Computed values

r²SCAN run on ZnAg₂TiS₄ in I4̄, #82 finished: static dielectric constant = 11.2
r2SCAN+D3(BJ) run on RbNaCdO2 in C2/m finished: static dielectric constant = 10.9
GGA-PBEsol run on In2ZrF6 in C2/m, -2% uniaxial strain along [100] finished: static dielectric constant = 24.0
r2SCAN+D3(BJ) run on NaCd₂GaSe₄ in I4̄2m, #121 finished: static dielectric constant = 8.9
GGA-PBEsol run on BaPbS2 in Pm (remark: doubtful: two programs disagree under PBEsol) finished: static dielectric constant = 31.4
AM05 run on B1 aluminum nitride, (001) in-plane biaxial strain of -2.4% finished: static dielectric constant = 17.9; vs lab value: unstrained AlN (P63mc): static permittivity = 9.1 (zero frequency)
r²SCAN run on K₃AlP₂ in Ibam, #72, (001) in-plane biaxial strain of +2.4% (remark: doubtful) finished: static dielectric constant = 10.5
r²SCAN run on Sr₂LaNbO₆ in R3̄, #148 finished: static dielectric constant = 61.9; vs lab value: Sr(La0.5Nb0.5)O3 (alloy, P21/c): static permittivity = 27.5 (ceramic, at 8.3 GHz)
GGA-PBEsol run on GaAlN₂ in R3m, #160, (101̄0) in-plane biaxial strain of -1% finished: static dielectric constant = 9.3
GGA-PBEsol run on Na₂TaBiO₆ in R3, #146, (0001) in-plane biaxial strain of -1.6% finished: static dielectric constant = 33.7
GGA-PBEsol run on CsLi₂BiBr₆ in R3̄, #148, (101̄0) in-plane biaxial strain of -1% finished: static dielectric constant = 8.7
r²SCAN run on ScRhZn₄ in F4̄3m, #216, ε_[001] = +2.4%, uniaxial (remark: doubtful) finished: static dielectric constant = 59.5
GGA-PBEsol run on NaAg₂ScCl₆ in R3̄, #148 finished: static dielectric constant = 10.0
r²SCAN run on B5P2AsSb2 in C2 finished: static dielectric constant = 10.5
r²SCAN run on Ba₂CdWO₆ in I4/m, #87 finished: static dielectric constant = 27.3
GGA-PBEsol run on scheelite-type BaMoO4 in I41/a, +0.75% biaxial strain in the (001) plane finished: static dielectric constant = 10.2; vs lab value: unstrained BaMoO4 (I41/a): static permittivity = 8.6 (polycrystal, microwave dielectric measurement)
GGA-PBEsol run on K3VO4 in I-42m finished: static dielectric constant = 6.1
GGA-PBEsol run on BaMgAsBr in P4/nmm finished: static dielectric constant = 17.3
GGA-PBEsol run on Ba₃S₂Te in P3̄m1, #164 finished: static dielectric constant = 14.5
GGA-PBEsol run on BaCu₂GeS₄ in P3₁21, #152, (0001) in-plane biaxial strain of +1.6% (remark: doubtful) finished: static dielectric constant = 12.0
r²SCAN run on barium magnesium fluoride in Cmc2₁, #36 finished: static dielectric constant = 10.6; vs lab value: BaMgF4 (Cmc21): static permittivity = 10 (film)
GGA-PBEsol run on Sn₂SeS₃ in R3̄m, #166 (remark: doubtful) finished: static dielectric constant = 14.6
GGA-PBEsol run on HgBe₂ZnS₂Se₂ in Cmm2, #35 finished: static dielectric constant = 11.0
r²SCAN run on K2NiF4-type Ba₂ZrO₄ finished: static dielectric constant = 35.5